Calculated properties

CuZnAl4 (I422) / GGA-PBEsol / lattice constant a: 6.089 Å / lattice constant c: 4.911 Å / density: 4.320 g/cm³ / mean distance to the nearest neighbour: 2.558 Å / mean distance from Cu to its 10 nearest neighbours: 2.578 Å
Fe3Pt, (111)-cut slab, t ≈ 9 Å, outermost Fe atoms replaced with Mn / GGA-PBE / net magnetic moment: 2.5 μB per atom
Si3C2Ge (P21), neutral Li interstitial defect (Li_i), 24-atom host supercell / GGA-PBEsol / density of states within about 0.4 eV of the Fermi level: 0.213 states/eV per atom
TaMoN2 (P-3m1) / GGA-PBEsol (remark: doubtful: it includes the strain energy of another functional's geometry) / formation energy: -0.9 eV per atom
Y2HfGeO7 (Cm), (010) surface, 4.6 Å film / TPSS (remark: doubtful: it includes the strain energy of another functional's geometry) / surface energy: 1.2 J/m²
Cd2Ti3O8 (R-3m) / GGA-PBEsol / formation energy: -2.4 eV per atom
ZnGeN2 (11-20) surface (R3m), 4.8-Å-thick slab / r2SCANh / electron affinity: 4.8 eV
TiO2(B), (001) facet, 18.8-Å-thick slab / GGA-PBEsol / computed band gap: 2.5 eV [expt.: TiO2 (TiO2 (B), C2/m): band gap = 3.0 eV (n-type)]
YAlSc2In2N6 (C2) / PET-MAD-S 1.6 (machine-learned potential) / volume: 12 Å³ per atom
1T-SnSe2 (P-3m1), sheet, 1 layer / HSEsol / computed smallest direct gap: 1.751 eV [expt.: bulk SnSe2 (P-3m1): smallest direct gap = 1.62 eV (optical measurement)]
NaPO2 (Imm2) / GGA-PBEsol / static dielectric constant: 6
rocksalt KF (001) surface, 21.2-Å-thick slab / GGA-PBEsol / electron affinity: 0.7 eV
WSeS (P-3m1), sheet, 1 layer / PBE+D3(BJ) / mean distance to the nearest neighbour: 2.455 Å / height between the outermost atoms: 3.261 Å / lattice constant a: 3.221 Å
L11 NiCu (R-3m), neutral Ni vacancy, 32-atom cell / GGA-PBEsol (remark: doubtful) / density of states within about 0.4 eV of the Fermi level: 0.925 states/eV per atom
La2YScO6 (Cm) / r2SCAN meta-GGA / hole mass (harmonic mean over directions): 2.087 m_e
wurtzite GaP (10-10) surface (P63mc), 13.3-Å-thick slab / r2SCAN+D3(BJ) / ionization potential: 5.5 eV [expt.: GaP (F-43m): ionisation energy = 6 eV (approximate)]